trigonal Sc₂N [No. 164] | WC | electronic DOS in a window of about ±0.2 eV centered on the Fermi energy: 0.957 states/eV per atom | average Fermi velocity: 2.430 10⁵ m/s
tetragonal BaCdIn₃ [No. 119], +2% axial strain in the [100] direction | SG4 | electronic DOS in a window of about ±0.2 eV centered on the Fermi energy: 0.374 states/eV per atom
AgNi4Sn [F-43m], on the lattice of AgCu4Sn | PBEsol+SOC | electronic DOS in a window of about ±0.2 eV centered on the Fermi energy: 1.200 states/eV per atom
hexagonal Ti₆AgGe [No. 187], constrained to the Ti₆AgSn lattice | PBEsol (remark: doubtful: the average over energy may be far from the value at the Fermi level itself, and can even change the other way) | electronic DOS in a window of about ±0.2 eV centered on the Fermi energy: 1.200 states/eV per atom
cubic calcium ferrate(IV) | r²SCAN+rVV10 | electronic DOS in a window of about ±0.2 eV centered on the Fermi energy: 0.179 states/eV per atom | spin polarisation of the electronic states near the Fermi level: -17.10 % | maximum spin magnetic moment on a single atom: 3.067 μB; vs expt.: CaFeO3 (Pnma): ordered moment 3.5 μB (for Fe, the larger of two Fe moments, in a spiral model, at 15 K, by neutron diffraction, on a powder)
cubic TaTiWMo [No. 216] | PBEsol | electronic DOS in a window of about ±0.2 eV centered on the Fermi energy: 1.163 states/eV per atom | average Fermi velocity: 5.238 10⁵ m/s | G_Hill: 59.41 GPa | isotropic Young's modulus in the Voigt–Reuss–Hill (VRH) scheme: 163.7 GPa | elastic stiffness coefficient c11: 315.4 GPa | elastic stiffness coefficient c12: 177.3 GPa
tetragonal Ag₂CuSbTe₄ [No. 121], +2% axial strain in the [100] direction | r²SCAN+rVV10 | electronic DOS in a window of about ±0.2 eV centered on the Fermi energy: 0.348 states/eV per atom | strain-induced change in total energy: 0.893 meV per atom | uniaxial stress (tension positive): 0.472 GPa
monoclinic In₃GaN₃Sb [No. 6] | HSE06 | electronic DOS in a window of about ±0.2 eV centered on the Fermi energy: 0.156 states/eV per atom
Zr2P2O [C2/m], -1% biaxial strain in the (100) plane | LDA (remark: doubtful: the result may owe much to the strain of another method's geometry) | electronic DOS in a window of about ±0.2 eV centered on the Fermi energy: 0.180 states/eV per atom
tetragonal Zr₄RuPd [No. 123] | HSE06 | electronic DOS in a window of about ±0.2 eV centered on the Fermi energy: 0.638 states/eV per atom
orthorhombic ScHf₄Ti [No. 38], biaxial ε_∥ = -2.4%, (100) plane | optB86b-vdW | electronic DOS in a window of about ±0.2 eV centered on the Fermi energy: 0.756 states/eV per atom
Y2BiO2 [I4/mmm], +1.5% uniaxial strain along [100] | AM05 | electronic DOS in a window of about ±0.2 eV centered on the Fermi energy: 0.122 states/eV per atom
tetragonal W₂MoPd [No. 123] | r2SCAN | electronic DOS in a window of about ±0.2 eV centered on the Fermi energy: 0.874 states/eV per atom | average Fermi velocity: 3.898 10⁵ m/s | ħω_p (directional average): 5.536 eV | bare in-plane plasma frequency ω_p,ab: 5.329 eV | c-axis unscreened plasma energy: 5.928 eV | directionally averaged resistivity–mean free path product: 8.266 10⁻¹⁶ Ω m²
cubic CaCu₄In [No. 216] | revTPSS | electronic DOS in a window of about ±0.2 eV centered on the Fermi energy: 0.467 states/eV per atom
monoclinic ZnSbAs₂ [No. 8] | r2SCAN | electronic DOS in a window of about ±0.2 eV centered on the Fermi energy: 0.337 states/eV per atom
W2MoSi6 [Fmmm] | r²SCAN+SOC | electronic DOS in a window of about ±0.2 eV centered on the Fermi energy: 0.067 states/eV per atom
tetragonal VCo₃Al₂ [No. 123], constrained to the VCo₃Ga₂ lattice | HSE06 | electronic DOS in a window of about ±0.2 eV centered on the Fermi energy: 0.382 states/eV per atom
orthorhombic ordered Sn₀.₅Ge₀.₅ [No. 53], -1% axial strain in the [010] direction | MS-B86bl | electronic DOS in a window of about ±0.2 eV centered on the Fermi energy: 0.087 states/eV per atom
orthorhombic WMoIrRu [No. 47] | r²SCAN+SOC | electronic DOS in a window of about ±0.2 eV centered on the Fermi energy: 0.739 states/eV per atom | average Fermi velocity: 6.038 10⁵ m/s
tetragonal AlW₂Mo₅ [No. 139] | optB88-vdW | electronic DOS in a window of about ±0.2 eV centered on the Fermi energy: 0.713 states/eV per atom
Ba2SrZn2 [P-3m1] | HSE06 | electronic DOS in a window of about ±0.2 eV centered on the Fermi energy: 1.046 states/eV per atom | G_Hill: 8.61 GPa | isotropic Young's modulus in the Voigt–Reuss–Hill (VRH) scheme: 21.43 GPa | elastic stiffness coefficient c11: 27.42 GPa | elastic stiffness coefficient c12: 8.72 GPa | elastic stiffness coefficient c13: 9.96 GPa
cubic Mg₂ScPd [No. 216] | WC | electronic DOS in a window of about ±0.2 eV centered on the Fermi energy: 0.866 states/eV per atom | average Fermi velocity: 3.581 10⁵ m/s
Sc2PtAg [P4/mmm] | r2SCAN (remark: doubtful) | electronic DOS in a window of about ±0.2 eV centered on the Fermi energy: 0.624 states/eV per atom
tetragonal Ta₂Al₃ [No. 83] | rSCAN | electronic DOS in a window of about ±0.2 eV centered on the Fermi energy: 0.409 states/eV per atom